Simulation summary

We ran r2SCAN+rVV10 on RuPS (No. 198) and found that its largest atom-resolved magnetic moment is 0.46 μB, its saturation magnetisation μ_0M_s is 0.19 T, its absolute spin polarisation at the Fermi level is 21 % and its lowest energy among non-FM spin configurations, referenced to FM is 6 meV per magnetic atom.

We ran r2SCAN meta-GGA on manganese cobalt gallium germanide (Mn2Co4GaGe) (No. 166) and found that its largest atom-resolved magnetic moment is 3.05 μB, its saturation magnetisation μ_0M_s is 1.18 T, its absolute spin polarisation at the Fermi level is 56 % and its lowest energy among non-FM spin configurations, referenced to FM is 89 meV per magnetic atom.

We ran r2SCAN meta-GGA on the Mn-Pt-Ga compound Mn2Pt5Ga (No. 55) and found that its largest atom-resolved magnetic moment is 4.09 μB, its saturation magnetisation μ_0M_s is 0.00 T, its absolute spin polarisation at the Fermi level is 0.00 % and its lowest energy among non-FM spin configurations, referenced to FM is -4.8 meV per magnetic atom.

When copper chromium telluride (Cu2CrTe3) (No. 12) is calculated with r2SCAN meta-GGA, the largest atom-resolved magnetic moment is 3.17 μB, the saturation magnetisation μ_0M_s is 0.00 T, the absolute spin polarisation at the Fermi level is 0.00 % and the lowest energy among non-FM spin configurations, referenced to FM is -15 meV per magnetic atom.

We ran HSE06 hybrid DFT on FeSeO4 (No. 63) and found that its largest atom-resolved magnetic moment is 3.45 μB, its saturation magnetisation μ_0M_s is 0.00 T and its lowest energy among non-FM spin configurations, referenced to FM is -8 meV per magnetic atom.

We ran r2SCAN+U on LiMoO(PO4) (No. 2) and found that its largest atom-resolved magnetic moment is 1.60 μB, its saturation magnetisation μ_0M_s is 0.00 T and its lowest energy among non-FM spin configurations, referenced to FM is -1 meV per magnetic atom.

When yttrium manganese selenide (Y2MnSe4) (No. 227) is calculated with HSE06 hybrid DFT, the largest atom-resolved magnetic moment is 4.47 μB, the saturation magnetisation μ_0M_s is 0.00 T and the lowest energy among non-FM spin configurations, referenced to FM is -2 meV per magnetic atom.

Experimentally, Fe (Im-3m) has a saturation magnetisation of 2.202 T. Experimentally, Fe (fcc, Fm-3m) has an ordered moment of 0.7 μB (for Fe, metastable fcc phase). We ran r2SCAN meta-GGA on Fe (No. 225) and found that its largest atom-resolved magnetic moment is 2.96 μB, its saturation magnetisation μ_0M_s is 2.58 T, its absolute spin polarisation at the Fermi level is 73 % and its lowest energy among non-FM spin configurations, referenced to FM is 35 meV per magnetic atom.

Experiment gives CuCr2O4 (I41/amd) an ordered moment of 2.61 μB (for Cr, the total of its ferrimagnetic and antiferromagnetic components, at 2 K, by neutron diffraction, on a powder) and a saturation moment per atom of 0.071 μB (tetragonally distorted normal spinel). We ran r2SCANh on tetragonal spinel CuCr2O4 and found that its largest atom-resolved magnetic moment is 2.40 μB, its saturation magnetisation μ_0M_s is 0.00 T and its lowest energy among non-FM spin configurations, referenced to FM is -5 meV per magnetic atom.

We ran r2SCAN meta-GGA on the Sc-In compound Sc3In5 (No. 65) and found that its largest atom-resolved magnetic moment is 0.26 μB, its saturation magnetisation μ_0M_s is 0.00 T, its absolute spin polarisation at the Fermi level is 0.00 % and its lowest energy among non-FM spin configurations, referenced to FM is -8 meV per magnetic atom.

We ran r2SCAN meta-GGA on iron cobalt gallium germanide (Fe4Co8Ga3Ge) (No. 166) and found that its largest atom-resolved magnetic moment is 2.99 μB, its saturation magnetisation μ_0M_s is 1.35 T, its absolute spin polarisation at the Fermi level is 40 % and its lowest energy among non-FM spin configurations, referenced to FM is 92 meV per magnetic atom.

When strontium copper fluoride (SrCuF4) (No. 140) is calculated with r2SCAN+U, the largest atom-resolved magnetic moment is 0.79 μB, the saturation magnetisation μ_0M_s is 0.00 T and the lowest energy among non-FM spin configurations, referenced to FM is -1 meV per magnetic atom.

We ran r2SCAN+U on quadruple perovskite YMn3Al4O12 and found that its largest atom-resolved magnetic moment is 3.37 μB, its saturation magnetisation μ_0M_s is 0.00 T and its lowest energy among non-FM spin configurations, referenced to FM is -12 meV per magnetic atom.

When MgMn8Si10O30 (No. 1) is calculated with r2SCAN meta-GGA (remark: the magnetic order is undecided), the largest atom-resolved magnetic moment is 4.18 μB, the saturation magnetisation μ_0M_s is 0.37 T and the lowest energy among non-FM spin configurations, referenced to FM is -7 meV per magnetic atom.

When strontium iridium fluoride (SrIrF6) (No. 148) is calculated with r2SCAN meta-GGA (remark: the magnetic order is undecided), the largest atom-resolved magnetic moment is 0.52 μB, the saturation magnetisation μ_0M_s is 0.09 T and the lowest energy among non-FM spin configurations, referenced to FM is 0.0 meV per magnetic atom.

When calcium ruthenium oxide (CaRuO4) (No. 60) is calculated with r2SCAN meta-GGA, the largest atom-resolved magnetic moment is 0.84 μB, the saturation magnetisation μ_0M_s is 0.00 T and the lowest energy among non-FM spin configurations, referenced to FM is -18 meV per magnetic atom.